- orthorhombic La₂Cu₂Ga (space group Cmmm): r²SCAN average volume per atom 23 Å3/atom
- monoclinic IrH₂F₆ (space group P2₁/c): r2SCAN+rVV10 average volume per atom 11 Å3/atom
- orthorhombic YbRhIn (space group Pnma): r²SCAN average volume per atom 21 Å3/atom [measured: volume = 20.30 Å³/atom (diffraction)]
- monoclinic Ba₃Pt₂Sb₄ (space group C2/m): r2SCAN+rVV10 average volume per atom 31 Å3/atom